Ca₂YSbO₆ [R-3, no. 148] by r²SCAN => average volume per atom 13.4 Å³/atom
Sr(OH)I [Pnma] by r²SCAN => average volume per atom 22.4 Å³/atom
wurtzite-stannite Cu₂MnSiS₄ by r²SCAN => average volume per atom 18.4 Å³/atom
Ag2GeSe2S [Cmc21] by r2SCAN+rVV10 => average volume per atom 23.9 Å³/atom
Pb₃Ga₃SbSi₂O₁₄ [P321, no. 150] by r²SCAN => average volume per atom 13.4 Å³/atom
SbAsSe₃ [Pnma, no. 62] by r2SCAN+rVV10 => average volume per atom 25.8 Å³/atom
Mg3ZnO4 [Pm-3m] by r²SCAN => average volume per atom 9.4 Å³/atom
ZnPtTeO₆ [P-31c, no. 163] by r²SCAN => average volume per atom 11.3 Å³/atom
LaPd₂O₄ [I4₁/a, no. 88] by r²SCAN => average volume per atom 13.0 Å³/atom
Pb₃Zr₂TiO₉ [Cm, no. 8] by r²SCAN => average volume per atom 14.0 Å³/atom
InTaS₂ [P6₃/mmc, no. 194] by r2SCAN+rVV10 => average volume per atom 20.1 Å³/atom
Sr₃Ru₂O₉ [P-1, no. 2] by r²SCAN => average volume per atom 13.9 Å³/atom
Lu2CdS4 [Fd-3m] by r²SCAN => average volume per atom 24.2 Å³/atom [measured: volume = 23.41 Å³/atom (diffraction)]
aluminum titanate (Al₂TiO₅) [Cmc2₁, no. 36] by r²SCAN => average volume per atom 10.2 Å³/atom
ordered Mg₀.₄Cd₀.₆Se [I-4m2, no. 119] by r2SCAN+rVV10 => average volume per atom 27.4 Å³/atom
Hg2PCl2 [C2/m] by r2SCAN+rVV10 => average volume per atom 23.6 Å³/atom
FeAlO(PO₄) [P2₁/c, no. 14] by r2SCAN+U => average volume per atom 12.8 Å³/atom
YAgOSe [P4/nmm, no. 129] by r²SCAN => average volume per atom 18.3 Å³/atom
cubic cadmium fluoride by r²SCAN => average volume per atom 13.0 Å³/atom [measured: volume = 13.03 Å³/atom (diffraction)]
BiTe₂ [C2/m, no. 12] by r2SCAN+rVV10 => average volume per atom 35.1 Å³/atom
calcium metavanadate (CaV₂O₆) [C2/m, no. 12] by r²SCAN => average volume per atom 14.2 Å³/atom
W₂MoTe₂Se₄ [P-6m2, no. 187] by r2SCAN+rVV10 => average volume per atom 22.9 Å³/atom
α-Ti₂Se by r²SCAN => average volume per atom 16.2 Å³/atom [measured: volume = 16.46 Å³/atom (diffraction)]
Lu₂CuO₄ [I4/mmm, no. 139] by r²SCAN => average volume per atom 11.7 Å³/atom
ordered Sr₀.₈Ca₀.₂Te [I4/mmm, no. 139] by r2SCAN+rVV10 => average volume per atom 36.1 Å³/atom
HgGa₄P₄Se [R3m, no. 160] by r²SCAN => average volume per atom 21.7 Å³/atom
LiCaMgSiN₃ [C2/m, no. 12] by r²SCAN => average volume per atom 11.6 Å³/atom
cesium aluminate (CsAlO₂) [Fd-3m, no. 227] by r²SCAN => average volume per atom 16.8 Å³/atom [measured: volume = 16.60 Å³/atom (diffraction)]
Bi₂Pd₂O₇ [Fd-3m, no. 227] by r²SCAN => average volume per atom 12.7 Å³/atom
monoclinic iron phosphate [P2₁/c, no. 14] by r2SCAN+U => average volume per atom 13.9 Å³/atom [measured: volume = 13.69 Å³/atom (295 K, diffraction)]
K₂PrBr₅ [Pnma, no. 62] by r2SCAN+rVV10 => average volume per atom 31.5 Å³/atom
manganese(II) fluoride (MnF₂) [Pbcn, no. 60] by r2SCAN+U => average volume per atom 12.9 Å³/atom [measured: MnF2 (P42/mnm): volume = 13.10 Å³/atom (diffraction)]